Calculated properties

formula	symmetry	system	theory	remark	result	lab value
Ag$_4$Rh$_2$HgSi	R3m, rhombohedral	-	optB88-vdW	-	formation enthalpy -0.01 eV atom⁻¹	-
perovskite potassium trifluorocobaltate(II)	-	-	DFT (PBE)	not the ground state	largest local spin magnetic moment μ$_{spin}$ 2.485 Bohr magnetons	ordered moment = 3.33 μB (powder, for Co, neutron diffraction)
cubic perovskite yttrium monoaluminate	Pm$\bar{3}$m, cubic	-	optB88-vdW	-	formation enthalpy -3.60 eV atom⁻¹	YAlO3 (perovskite, Pnma): formation enthalpy = -1813.4 kJ/mol (298 K)
SrHfCu$_2$Sb$_4$	P4mm, tetragonal	-	rSCAN	doubtful: it includes the strain energy of another functional's geometry	formation enthalpy -0.40 eV atom⁻¹	-
Ba$_2$CaWO$_6$ (barium calcium tungsten oxide)	I4/m, tetragonal	biaxial ε$_∥$ = +2.4%, (110) plane	HSE06@PBE	-	computed lowest direct band-gap energy E$_{dir}$ 4.720 eV	unstrained Ba2CaWO6 (I4/m): band gap = 3.6 eV (powder, diffuse reflectance)
ZnGeO$_2$	Pnma, orthorhombic	-	DFT-LDA	doubtful: it includes the strain energy of another functional's geometry	formation enthalpy -1.23 eV atom⁻¹	-
YN (yttrium(III) nitride)	P6$_3$/mmc, hexagonal	initially P63/mmc	r2SCAN+rVV10	-	mean atomic volume 17.1 Å^3/atom	YN (Fm-3m): volume = 14.50 Å³/atom (diffraction)
Sc3InN4	Cmmm	-	PET-MAD-S 1.6+D3(BJ) (machine-learned potential)	-	E$_{rel}$ (reference: C2/m ordering, 46% unlike pairs) -5.558 meV atom⁻¹	-